{"compound": "monoclinic HfNb3O8", "space_group": "C2/m", "system": "at the lattice parameters of HfV3O8", "method": "SCAN", "computed band-gap energy [eV]": 0.0}
{"compound": "3R-CuInO2", "system": "+2.25% (0001) biaxial strain, out-of-plane dimension fixed", "method": "PBE0", "computed band-gap energy [eV]": 2.1}
{"compound": "monoclinic GeSiN2O", "space_group": "Cc", "system": "+1% (100) biaxial strain", "method": "PBE0@PBE", "computed band-gap energy [eV]": 5.8}
{"compound": "tetragonal ordered Ga0.6Al0.4N", "space_group": "I-4m2", "system": "uniaxially strained by +2% along [100], zero transverse strain", "method": "PBE+D3(BJ)", "computed band-gap energy [eV]": 2.1, "experiment": "Ga0.6Al0.4N (alloy, wurtzite, P63mc): band gap 4.22 eV (film, 295 K, optical transmission)"}
{"compound": "orthorhombic ordered Ta0.125Nb0.875N", "space_group": "Pmm2", "system": "uniaxial strain ε = +3% along [010]", "method": "r2SCAN meta-GGA", "computed band-gap energy [eV]": 0.0}
{"compound": "cubic Fe3GaP", "space_group": "Pm-3m", "method": "r2SCAN meta-GGA", "computed band-gap energy [eV]": 0.0}
{"compound": "monoclinic TiRuO4", "space_group": "P21/c", "system": "+3% (010) biaxial strain", "method": "DFT-LDA", "computed band-gap energy [eV]": 0.0}
{"compound": "VSnS2Se2", "space_group": "P3m1", "system": "+1.6% biaxial strain in the (0001) plane, other dimensions held", "method": "r²SCAN+D3(BJ)", "computed band-gap energy [eV]": 0.0}
{"compound": "tetragonal PtCoB2", "space_group": "I-4m2", "system": "+0.5% (001) biaxial strain", "method": "DFT (PBE)", "computed band-gap energy [eV]": 0.0}
{"compound": "NiCuAl2", "space_group": "P2/m", "system": "+0.5% biaxial strain in the (001) plane", "method": "DFT (PBEsol)", "computed band-gap energy [eV]": 0.0}
{"compound": "In2SeS", "space_group": "R3m", "system": "+1.5% biaxial strain in the (0001) plane", "method": "HSE06@PBE", "computed band-gap energy [eV]": 0.7}
{"compound": "tetragonal In4Ga3AlN8", "space_group": "P-4", "method": "DFT-LDA", "computed band-gap energy [eV]": 0.6}
{"compound": "orthorhombic ordered FeGe1.5Si0.5", "space_group": "Fmm2", "system": "+3% [001]/[010] shear strain", "method": "DFT (PBEsol)", "computed band-gap energy [eV]": 0.0}
{"compound": "tetragonal TlAlH4", "space_group": "I-4m2", "method": "HSE06@PBE", "computed band-gap energy [eV]": 3.2}
{"compound": "cubic CuAl", "space_group": "Pm-3m", "system": "at the lattice parameters of RhAl", "method": "DFT (PBE)", "computed band-gap energy [eV]": 0.0, "experiment": "unstrained CuAl (C2/m): band gap 0 eV (metallic, no gap)"}
{"compound": "rhombohedral GeBiSbTe4", "space_group": "R3m", "system": "+4.5% [1-100]/[11-20] shear strain", "method": "rev-vdW-DF2", "computed band-gap energy [eV]": 0.0, "experiment": "unstrained GeBiSbTe4 (trigonal, R-3m): band gap 0.2 eV"}
{"compound": "PbO", "system": "freestanding sheet, both in-plane lattice constants changed by +2%", "method": "DFT-LDA", "computed band-gap energy [eV]": 2.3}
{"compound": "hexagonal LaB2", "space_group": "P6/mmm", "method": "optB88-vdW", "computed band-gap energy [eV]": 0.0}
{"compound": "monoclinic ordered Si0.5Ge0.5", "space_group": "Cm", "system": "under 1 GPa", "method": "DFT (PBE)", "computed band-gap energy [eV]": 0.5, "experiment": "Si0.5Ge0.5 (alloy, amorphous): optical gap 1.43 eV (film, hydrogenated a-Si,Ge:H, about 50 at.% Ge, magnetron sputtered, Tauc plot)"}
{"compound": "CsCuCl3", "space_group": "C2221", "system": "-1% biaxial strain in the (001) plane", "method": "HSE06 hybrid DFT", "computed band-gap energy [eV]": 0.7, "experiment": "CsCuCl3 (perovskite): optical gap 2.2 eV (film, direct, UV-Vis Tauc plot)"}
{"compound": "CrO3", "space_group": "Ama2", "method": "PBE+D3(BJ)", "computed band-gap energy [eV]": 1.9, "experiment": "optical gap 2.0 eV"}
{"compound": "tetragonal MgPb", "space_group": "P4/mmm", "system": "+1.2% (001) biaxial strain", "method": "DFT (PBE)", "computed band-gap energy [eV]": 0.0}
{"compound": "orthorhombic ordered W0.75Mo0.25S2", "space_group": "Pmm2", "system": "-0.8% (010) biaxial strain", "method": "GFN1-xTB (tight binding)", "computed band-gap energy [eV]": 1.6, "experiment": "W0.75Mo0.25S2 (alloy, P63/mmc): band gap 2.27 eV (1 layer, 300 K, scanning tunnelling spectroscopy)"}
{"compound": "1T-TaSe2", "system": "-1.5% (0001) biaxial strain", "method": "r²SCAN+rVV10", "computed band-gap energy [eV]": 0.0, "experiment": "unstrained TaSe2 (2H, P63/mmc): band gap 0 eV (a metal, no gap)"}